Crystal & Space group & Functional & Remark & Result & expt. \\
\hline
BaNi₂F₆ & Fm3̄m & r²SCAN & - & largest atomic magnetic moment 1.68 μ_B; μ_0M_s 0.00 T; energy of the lowest non-ferromagnetic order relative to the ferromagnetic state -118.2 meV per magnetic atom & - \\
La₂ThO₃I₃ & C2/m & r2SCAN+rVV10 & - & largest atomic magnetic moment 0.13 μ_B; μ_0M_s 0.03 T; magnitude of the spin polarisation of the Fermi-level density of states 65 %; energy of the lowest non-ferromagnetic order relative to the ferromagnetic state 11 meV per magnetic atom & - \\
CrS & P63/mmc & r²SCAN & - & largest atomic magnetic moment 3.34 μ_B; μ_0M_s 0.00 T; magnitude of the spin polarisation of the Fermi-level density of states 0.0 %; energy of the lowest non-ferromagnetic order relative to the ferromagnetic state -85 meV per magnetic atom & CrS (monoclinic, C2/c): ordered moment = 3.4 μB (for Cr, neutron diffraction) \\
SrRuF₅ & C2/c & r²SCAN & - & largest atomic magnetic moment 0.63 μ_B; μ_0M_s 0.10 T & - \\
Ba₄NiCoN₄ & P4/mmm & GGA-PBE & - & largest atomic magnetic moment 0.93 μ_B; μ_0M_s 0.00 T; magnitude of the spin polarisation of the Fermi-level density of states 0.0 %; energy of the lowest non-ferromagnetic order relative to the ferromagnetic state -7 meV per magnetic atom & - \\
Fe₄Co₅Ge₃ & Pmmm & r²SCAN & - & largest atomic magnetic moment 3.07 μ_B; μ_0M_s 1.45 T; magnitude of the spin polarisation of the Fermi-level density of states 45 %; energy of the lowest non-ferromagnetic order relative to the ferromagnetic state 99 meV per magnetic atom & - \\
KVMoF₆ & Pmmm & r2SCAN+U & - & largest atomic magnetic moment 2.26 μ_B; μ_0M_s 0.00 T; energy of the lowest non-ferromagnetic order relative to the ferromagnetic state -57 meV per magnetic atom & - \\
CrTiNb₂O₈ & Imm2 & r2SCAN+rVV10 & - & largest atomic magnetic moment 2.44 μ_B; μ_0M_s 0.00 T; energy of the lowest non-ferromagnetic order relative to the ferromagnetic state -8.6 meV per magnetic atom & - \\
LiMnAs & P4/nmm & r²SCAN & - & largest atomic magnetic moment 4.03 μ_B; μ_0M_s 0.00 T; energy of the lowest non-ferromagnetic order relative to the ferromagnetic state -421.3 meV per magnetic atom & ordered moment = 3.72 μB (for Mn, at 1.6 K, by neutron diffraction, on a powder) \\
cubic KOsO₃ & - & r²SCAN & - & largest atomic magnetic moment 0.98 μ_B; μ_0M_s 0.00 T; energy of the lowest non-ferromagnetic order relative to the ferromagnetic state -185 meV per magnetic atom & - \\
MnHfO₄ & P2/c & r2SCAN+U & - & largest atomic magnetic moment 2.54 μ_B; μ_0M_s 0.00 T; energy of the lowest non-ferromagnetic order relative to the ferromagnetic state -22 meV per magnetic atom & - \\
Th₃PaAl₄ & Pm & r²SCAN & the magnetic order is undecided & largest atomic magnetic moment 0.50 μ_B; μ_0M_s 0.00 T; magnitude of the spin polarisation of the Fermi-level density of states 0.0 %; energy of the lowest non-ferromagnetic order relative to the ferromagnetic state -2.3 meV per magnetic atom & - \\
HgW₂Cl₆ & Fm3̄m & r2SCAN+rVV10 & - & largest atomic magnetic moment 1.62 μ_B; μ_0M_s 0.00 T; energy of the lowest non-ferromagnetic order relative to the ferromagnetic state -366 meV per magnetic atom & - \\
GdAu₂Si₂ & I4/mmm & GGA-PBE & - & largest atomic magnetic moment 6.93 μ_B; μ_0M_s 0.00 T; magnitude of the spin polarisation of the Fermi-level density of states 0.0 %; energy of the lowest non-ferromagnetic order relative to the ferromagnetic state -2 meV per magnetic atom & - \\
NbVO₄ & P2₁2₁2₁ & r2SCAN+rVV10 & - & largest atomic magnetic moment 1.44 μ_B; μ_0M_s 0.34 T; energy of the lowest non-ferromagnetic order relative to the ferromagnetic state 20 meV per magnetic atom & - \\
Ni6SiSe2 & I4mm & r²SCAN & the magnetic order is undecided & largest atomic magnetic moment 0.10 μ_B; μ_0M_s 0.01 T; magnitude of the spin polarisation of the Fermi-level density of states 9 %; energy of the lowest non-ferromagnetic order relative to the ferromagnetic state 0.0 meV per magnetic atom & - \\